We ran PBE0@PBE on beta-Li2SO4 in P21/c and found that its calculated band gap is 8.92 eV.
When a sheet of β-GaS in P63/mmc (1 layer) is calculated with r2SCAN+D3(BJ), the calculated band gap is 2.87 eV. Experiment gives GaS (2H hexagonal, P63/mmc) a band gap of 2.7 eV (few layers, 5 layers, spectroscopic imaging ellipsometry).
When the tetragonal Pd<sub>3</sub>Ag(100) surface in No. 139 (7.8 Å film) is calculated with DFT-LDA, the calculated band gap is 0.00 eV.
We ran HSE06@PBE on Ag2ZnSiSO3 in Pc and found that its calculated band gap is 2.10 eV.
When the hexagonal CdTe(11-20) surface (9.4 Å film) is calculated with PBE+D3(BJ), the calculated band gap is 1.64 eV. In experiments on CdTe (P63mc), the band gap is 1.47 eV (film, UV-Vis absorption).
We ran RPBE on a thin (110)-oriented layer of AlSb (about 9 Å thick, with N for the outermost Sb) and found that its calculated band gap is 0.00 eV.
When the rhombohedral Mg<sub>2</sub>SSe(11-20) surface in No. 166 (3.8 Å film) is calculated with HSE06@PBE, the calculated band gap is 2.83 eV.
When the trigonal YF<sub>3</sub>(10-10) surface in No. 164 (13.6 Å film) is calculated with DFT (PBEsol), the calculated band gap is 7.20 eV.
We ran DFT-LDA on the monoclinic MgGeO<sub>3</sub>(100) surface in No. 12 (10.7 Å film) and found that its calculated band gap is 1.73 eV. Measurements on bulk MgGeO3 (Pbca) find an optical gap of 5.68 eV (polycrystal, 295 K, diffuse reflectance).
We ran DFT (PBEsol) on the orthorhombic BGaAlP<sub>3</sub>(010) surface in No. 44 (5.4 Å film) and found that its calculated band gap is 0.00 eV.
We ran DFT-LDA on a free-standing 2D crystal of monoclinic ZrSn<sub>2</sub>PtSe<sub>8</sub> in No. 10 (1 layer) and found that its calculated band gap is 0.26 eV.
We ran HSE06@PBE on the orthorhombic ZrGeO<sub>4</sub>(010) surface in No. 65 (10.1 Å film) and found that its calculated band gap is 2.47 eV.